First-principles data

As measured, unstrained TaKO3 (Pm-3m) has a band gap of 3.5 eV (powder, diffuse reflectance). Within HSEsol, cubic TaKO₃ ((110) in-plane biaxial strain of +1%) is found to have a theoretical energy band gap of 3.33 eV.
Within rMS-RPBEl, PbPu₃ [P4mm] is found to have a magnetic moment of 0.00 Bohr magnetons per atom.
Within r2SCAN, ordered Rb₀.₅K₀.₅AgCl₃ [P1̄] (at 8 GPa) is found to have a density ρ of 4.180 g/cc, an average nearest-neighbor distance of 2.511 Å, a distance from potassium to the closest atom in its first coordination shell of 2.848 Å and a ΔV/V of -23.19 %.
Pb₅Mg₃S₈ [R3m] was studied in r2SCAN, where its density ρ equals 4.797 g/cc, its average nearest-neighbor distance equals 2.598 Å, its a equals 4.081 Å, its unit cell dimension c equals 98.31 Å and its ⟨d_NN⟩ (Pb site, 4-fold coordination) equals 2.868 Å.
Within r2SCAN, AgZrF₆ [Fm3̄m] (remark: doubtful) is found to have a ΔH_f of -2.93 eV per atom.
Experimentally, Ni3Te2 (P21/m) has a volume of 17.41 Å³/atom (diffraction). Ni₃Te₂ [Cmcm] was studied in BEEF-vdW, where its volume equals 17.0 Å^3/atom.
C₆H₈N₁₀O₁₀ [P1̄] (at 6 GPa) was studied in r2SCAN+D3(BJ) (remark: doubtful), where its average electron effective mass equals 4.78 m_0.
Au₅Mo [Cmmm] was studied in r2SCAN (remark: not the ground state), where its magnetic moment equals 0.51 Bohr magnetons per atom.